- (100) YSc2InN4 surface (No. 119), t_film = 7.0 Å: DFT-PBE ionisation energy 3.73 eV
- InGaPAs (Cm), (010) surface, 10.3 Å film: DFT-r2SCAN ionisation energy 5.33 eV
- PbSiCTe (No. 160), 2D sheet, 1L: rVV10 (remark: doubtful) ionisation energy 4.48 eV
- zinc-blende AlAs (F-43m), (110) surface, 10.0 Å film: r2SCAN+D3(BJ) ionisation energy 5.61 eV [experiment: AlAs (F-43m): ionisation energy 6 eV]
- InScO3 (C2/m), (100) surface, 11.5 Å film: BLYP ionisation energy 5.98 eV
- ZrSSe (No. 12), 2D sheet, 2-layer stack: r2SCAN+D3(BJ) ionisation energy 6.25 eV
- (11-20) GaAlNP surface (No. 156), t_film = 3.5 Å: DFT-PBE ionisation energy 5.52 eV
- WSeTe (P-3m1), sheet, 3 layers: DFT (LDA) (remark: doubtful) ionisation energy 4.32 eV
- (001) Na4ZnCdS4 surface (No. 23), t_film = 5.4 Å: DFT-PBEsol ionisation energy 4.85 eV
- (110) cristobalite-like germanium(IV) selenide surface (No. 122), t_film = 8.1 Å: HSE06@PBE ionisation energy 6.67 eV
- (110) chalcopyrite silver gallium diselenide surface, t_film = 6.3 Å: PBE0@PBE ionisation energy 6.81 eV
- MoW3S4Se4, 2D sheet: revPBE (remark: doubtful) ionisation energy 5.65 eV
- NaI, (110) film, about 11 Å thick, with Rb for the outermost Na: HSE06@PBE ionisation energy 5.02 eV
- low cristobalite (silicon dioxide), (001) surface plane, t_film = 8.6 Å: DFT-r2SCAN ionisation energy 8.20 eV [experiment: SiO2 (amorphous): ionisation energy 9.4 eV]
- (110) 3C-gallium(III) phosphide surface, t_film = 5.8 Å: DFT-PBEsol ionisation energy 5.40 eV [experiment: ionisation energy 6.01 eV ((110) face)]
- (110) zinc-blende indium(III) phosphide surface, t_film = 4.2 Å: DFT-PBEsol ionisation energy 5.38 eV [experiment: ionisation energy 5.69 eV ((110) face, photoelectric threshold)]